Crystal	Symmetry	System	Theory	Remark	Calculated band gap [eV]	measured
CdGe2O4Zn	Cm	-	PBE	-	1.07	-
BaO3Se	P21/m	-	HSEsol	-	5.12	-
ordered In0.5Al0.5P	P-4m2	-0.5% strain applied along the [001] axis	PBEsol+D3(BJ)	-	1.50	In0.5Al0.5P (alloy, F-43m): smallest direct gap = 2.61 eV (film, 6e+17 carriers per cm³, p-type cladding layer in laser structure, photoreflectance)
WRe3STe7	Pm	-	r2SCAN+rVV10	-	0.00	-
CuO2	Fd-3m	-	PBE	-	0.00	-
ordered Sn0.25Si0.75C	P3m1	-	PBE	-	1.07	-
alpha-cristobalite O2Si	P41212	+1% biaxial strain parallel to (110)	HSE06	-	7.58	unstrained O2Si (quartz, P3121): band gap = 9.0 eV (approximate)
ordered WSe1.5Te0.5	Pmn21	-	PBE+D3(BJ)	-	0.85	-
In2AlP2As	P3m1	-	PBEsol+D3(BJ)	-	0.76	-
ordered Hf0.5Ti0.5O2	P-4m2	in the unit cell of HfZrO4	GLLB-SC	-	3.91	Hf0.5Ti0.5O2 (orthorhombic, Pbcn): optical gap = 3.42 eV (nanostructure, nanocrystalline sputtered film, allowed indirect transition, optical transmission)
CIn2O	P4/mmm	-	MS2	-	0.00	-
W4CrN5	I4/m	at 3 GPa	PBEsol	-	0.00	-
Au4KLaO8	I-4	in the unit cell of RbLaAu4O8	HSE06@PBE	-	3.20	-
HfO4Si	F-43m	-1% biaxial strain parallel to (111)	HSE06@PBE	-	6.35	unstrained HfO4Si (amorphous): band gap = 6.0 eV
CsErSe4	P4/nbm	-	PBEsol	not the ground state	0.00	-
Mg4O7Te	F-43m	-3.6% biaxial strain parallel to (001)	HSE06@PBE	-	2.52	-
SnTe	R-3m	in the unit cell of GeTe	PBE	-	0.00	unstrained SnTe (Fm-3m): band gap = 0.3 eV (0 K)
MoO4Ta	-	2D sheet, +0.75% in-plane biaxial strain	PBEsol	-	0.00	-
ordered GaP0.2As0.8	I-4	-	PBE0	-	1.93	GaP0.2As0.8 (alloy, F-43m): band gap = 1.67 eV (polycrystal, 1e+17 carriers per cm³, 300 K, direct, electroreflectance)
AlInMgO4	R3m	-	HSE06+D4	-	4.06	-
ordered Ge0.4375Si0.5625	Pm	+2.4% biaxial strain parallel to (010)	PBE0@PBE	-	1.51	-
AgGaSSe	Pm	-	PBEsol+D3	-	0.00	AgGaSSe (alloy, I-42d): band gap = 2.33 eV (nanostructure, UV-vis absorption edge extrapolation)
MgO2Sn	P4mm	-	HSE06@PBE	-	2.26	-
Cu2PbGeS4	I-4	-	HSE06	-	1.41	Cu2PbGeS4 (P31): band gap = 1.55 eV (powder, diffuse reflectance)